First-principles data

Task: estimate the revPBE result for RbNaHI (P4mm).
Answer: calculated band gap 3.40 eV

Task: estimate the PBE0 result for KBaTiBiO6 (F-43m, No. 216) (pressure: 12 GPa).
Answer: calculated band gap 3.18 eV

Task: estimate the GGA-PBE result for ordered Hf0.5Zr0.5S2 (P2_1/m, No. 11).
Answer: calculated band gap 1.08 eV

Q: What does PBE+D3(BJ) give for BiSbSe3 (Pnma, No. 62) (-3% axial strain along [010] at fixed cross-section)?
A: The calculated band gap is 0.69 eV.

Task: estimate the GGA-PBEsol result for PbBe3O4 (P-62c) (on the lattice of BaBe3O4).
Answer: calculated band gap 3.29 eV

Q: What does GW (G0W0@LDA) give for B1 sodium iodide?
A: The calculated band gap is 5.62 eV.
As measured, it has a band gap of 5.9 eV (rock salt, mostly low-temperature values).

Q: What does HSE06@PBE give for ordered Mg0.5Zn0.5O (P-4m2, No. 115) (-1% biaxial strain parallel to (001))?
A: The calculated band gap is 3.60 eV.
When Mg0.5Zn0.5O (alloy) is measured, the band gap is 4.5 eV (film).

Q: What does GGA-PBE give for GeSiN2O (P2_1, No. 4) (-0.75% biaxial strain parallel to (100))?
A: The calculated band gap is 3.71 eV.

Q: What does PBE0@PBE give for boron nitride (P6_3/mmc, No. 194) (-1% biaxial strain parallel to (0001))?
A: The calculated band gap is 5.68 eV.
As measured, unstrained BN (hexagonal, P63/mmc) has a band gap of 6.4 eV (approximate).

Q: What does r2SCAN+rVV10 give for CdPbO2 (P4/nmm, No. 129)?
A: The calculated band gap is 1.55 eV.

Q: What does HSE06@PBE give for Mg2Hg2Se3Te (Cm, No. 8)?
A: The calculated band gap is 0.99 eV.

Task: estimate the PBE0 result for Al2AsSb (Pmn21).
Answer: calculated band gap 2.23 eV

Q: What does GW (G0W0@PBE) give for ordered Hf0.5Zr0.5O2 (Pc, No. 7) (+2% biaxial strain parallel to (100))?
A: The calculated band gap is 5.31 eV.

Task: estimate the HSE06 hybrid DFT result for SnHgSTe (Pmm2, No. 25).
Answer: calculated band gap 0.00 eV

Task: estimate the GGA-PBEsol result for CdCu3S2Se2 (P3m1, No. 156).
Answer: calculated band gap 0.00 eV

Task: estimate the HSE06@PBE result for willemite-II silicon nitride (+1% biaxial strain parallel to (001)).
Answer: calculated band gap 5.45 eV
When unstrained Si3N4 (amorphous) is measured, the band gap is 5.0 eV (stoichiometric).

Task: estimate the PBEsol+D3(BJ) result for SnSSe (P2/m, No. 10).
Answer: calculated band gap 0.63 eV
In experiments on SnSSe (alloy, P-3m1), the band gap is 1.59 eV (nanostructure, diffuse reflectance).

Task: estimate the GW (G0W0@PBEsol) result for epsilon-FeSi (P213) (+1.6% biaxial strain in the (001) plane, other dimensions held).
Answer: calculated band gap 0.22 eV
When unstrained FeSi (cubic B20, P213) is measured, the band gap is 0.07 eV (single crystal, infrared reflectivity).

Q: What does HSE06@PBE give for Li2TaNbO6 (R3, No. 146) (R3-ordered, unlike-pair fraction 100%)?
A: The calculated band gap is 5.44 eV.

Q: What does r2SCAN meta-GGA give for SnMoS4 (P-6m2, No. 187)?
A: The calculated band gap is 0.20 eV.

Task: estimate the HSE06@PBE result for strontium stannate (Imma, No. 74).
Answer: calculated band gap 3.40 eV
In experiments on SrSnO3 (orthorhombic, Pnma), the optical gap is 3.88 eV (powder, UV-Vis reflectance).

Task: estimate the revTPSS result for ordered Mo0.5W0.5Se2 (P-6m2, No. 187) (keeping the MoWS4 lattice).
Answer: calculated band gap 0.56 eV
Experiment gives Mo0.5W0.5Se2 (monolayer, P63/mmc) an optical gap of 1.65 eV (monolayer, 12 K, photoluminescence).

Task: estimate the HSE06@PBE result for ordered Mg0.5Zn0.5F2 (Cmmm, No. 65).
Answer: calculated band gap 7.31 eV

Task: estimate the GGA-PBEsol result for a sheet of ordered SnS0.5Se0.5 (keeping the Ge2SSe lattice).
Answer: calculated band gap 0.98 eV

Q: What does PBEsol+D3(BJ) give for KLaO2 (R-3m, No. 166)?
A: The calculated band gap is 3.67 eV.

Task: estimate the HSE06 hybrid DFT result for TaVO5 (P2/m, No. 10) (keeping the TaNbO5 lattice).
Answer: calculated band gap 1.79 eV

Q: What does GGA-PBE give for MgZn3O4 (P3m1) (-1% uniaxial strain along [0001])?
A: The calculated band gap is 1.34 eV.
When Mg0.25Zn0.75O (alloy, wurtzite, P63mc) is measured, the band gap is 3.8 eV (film, 300 K, optical absorption).

Task: estimate the HSE06 hybrid DFT result for magnesium metatitanate (Pm-3m, No. 221).
Answer: calculated band gap 3.11 eV
Experimentally, MgTiO3 (R-3) has a band gap of 3.7 eV (298 K).

Q: What does HSE06 hybrid DFT give for ordered InP0.75As0.25 (Cm, No. 8)?
A: The calculated band gap is 0.90 eV.

Q: What does optB88-vdW give for TaSi (Fm-3m, No. 225)?
A: The calculated band gap is 0.00 eV.

Q: What does GGA-PBE give for double perovskite cesium silver antimony chloride?
A: The calculated band gap is 1.38 eV.

Q: What does vdW-DF-cx give for CsLiTa2O6 (R32, No. 155) (keeping the RbLiTa2O6 lattice)?
A: The calculated band gap is 2.22 eV.